GW (G₀W₀@r2SCAN) run on Ca3N2 (space group P-3m1) finished: calculated minimum direct band gap = 2.930 eV; vs experiment: Ca3N2 (α, anti-bixbyite, Ia-3): band gap = 1.55 eV
HSE06@PBE run on Ca2PCl (space group R-3m) finished: calculated bandgap = 2.32 eV
r2SCAN+D3(BJ)-ATM run on KAgTl2O2 (space group Cm) finished: lowest optical phonon frequency at Γ (imaginary shown as negative) = 42.07 cm-1
PET-OMAD-S (machine-learned potential) run on antifluorite Mg2Ge (space group Fm-3m) finished: mean atomic volume = 21.4 Å³/atom
HSE06 run on CoNi4Pd (space group P2/m) (remark: doubtful: it relaxed to a cell whose proportions differ from the given one's by over 8%) finished: mean atomic volume = 12.2 Å³/atom
LDA run on Mg4O8SiTi (space group F-43m) finished: heat of formation = -3.31 eV atom⁻¹
HSE06 run on AlPO4 (space group P21), +2.4% biaxial strain in the (001) plane finished: calculated bandgap = 7.23 eV; vs experiment: unstrained AlPO4 (phase not stated): optical gap = 8.1 eV
r²SCAN run on KLiO (space group Cmce) finished: static dielectric constant ε0 = 9.3
r2SCAN+rVV10 run on Au4CdNi (space group P4/mmm) finished: heat of formation = -0.03 eV atom⁻¹
GGA-PBEsol run on In7P6Sb (space group R3m) finished: heat of formation = -0.16 eV atom⁻¹
GGA-PBEsol run on Al3InNSb3 (space group R3m) (remark: without LO-TO splitting) finished: highest-frequency Γ mode without LO–TO splitting = 677 cm-1
PET-MAD-S 1.6+D3(BJ) (machine-learned potential) run on AgCuGa2STe3 (space group Cm), ε_biax = -1.5% in the (001) plane (remark: without LO-TO splitting) finished: highest-frequency Γ mode without LO–TO splitting = 312 cm-1
HSEsol run on ordered Mg0.25Cd0.75S (space group P3m1), under uniaxial strain of +3% in the [0001] direction finished: mean atomic volume = 24.3 Å³/atom
r²SCAN run on La6MoO12 (space group R-3), +0.75% biaxial strain in the (10-10) plane finished: lowest optical phonon frequency at Γ (imaginary shown as negative) = 81.55 cm-1, average electronic part of the relative permittivity = 4.564, n_avg (long-wavelength limit, mean over directions) = 2.136
GGA-PBEsol run on As2Be2GeP2Sn (space group C2) finished: calculated bandgap = 0.54 eV
GGA-PBEsol run on IrPtSn4 (space group P4/mmm) finished: B0 = 120 GPa
SCAN+rVV10 run on HfS4Se4Sn3 (space group P3m1) finished: calculated minimum direct band gap = 0.660 eV
OFR2 run on MgRu2Sc3 (space group P4/mmm) finished: mean atomic volume = 18.6 Å³/atom
SOGGA run on gamma′-Ni3Al (space group Pm-3m), +2.4% biaxial strain in the (110) plane finished: mean atomic volume = 11.2 Å³/atom
r2SCAN+rVV10 run on Ge2S2SeTe (space group P3m1), lattice fixed to that of Sn2S2SeTe (remark: without LO-TO splitting) finished: highest-frequency Γ mode without LO–TO splitting = 307 cm-1
PET-OMat-S (machine-learned potential) run on Ge7Pb (space group I-42m) (remark: without LO-TO splitting) finished: highest-frequency Γ mode without LO–TO splitting = 260 cm-1
optB88-vdW run on Mo2S3Se3V (space group P3m1) (remark: doubtful) finished: density of states within about 0.2 eV of the Fermi energy = 0.494 states/eV per atom, maximum local spin moment = 0.602 μB
PET-OMat-S+D3(BJ) (machine-learned potential) run on CdMgP4Pb2 (space group I-4) (remark: without LO-TO splitting) finished: highest-frequency Γ mode without LO–TO splitting = 360 cm-1
GGA-PBEsol run on ordered Al1.5Ga0.5S3 (space group P1) finished: polycrystalline P-wave velocity = 4.957 km s⁻¹, transverse elastic wave velocity in the polycrystal = 3.000 km s⁻¹, Debye temperature derived from elastic moduli = 356.1 K
optB88-vdW run on chalcopyrite CGSe finished: mean atomic volume = 22.6 Å³/atom; vs experiment: volume = 21.76 Å³/atom (293 K, diffraction)
PBEsol+DMFT run on Al4GaNi (space group P4/mmm), lattice fixed to that of NiAl4Si finished: calculated bandgap = 0.00 eV
HISS run on Sr2ScLaIr (space group P4/mmm) finished: lowest optical phonon frequency at Γ (imaginary shown as negative) = 56.71 cm-1
r²SCAN run on BiLuO4 (space group C2/c) finished: me* = 0.29 m_e
r²SCAN run on CsS2Sc (space group P63/mmc), under 1.5 GPa finished: static dielectric constant ε0 = 13.1
SevenNet-0 (machine-learned potential) run on RbNaO (space group F-43m) finished: mean atomic volume = 21.1 Å³/atom
MS2 run on Al3C2GaO2 (space group Fmm2) (remark: doubtful: it includes the strain energy of another functional's geometry) finished: heat of formation = -1.11 eV atom⁻¹
WC run on Ga4Mn (space group Pnnm) (remark: not the ground state) finished: density of states within about 0.2 eV of the Fermi energy = 0.444 states/eV per atom, spin polarisation near the Fermi level = -13.01 %, maximum local spin moment = 3.297 μB; vs experiment: Ga4Mn (Im-3m): ordered moment = 0.8 μB (for Mn, at 1.5 K, by neutron powder diffraction, on a polycrystal)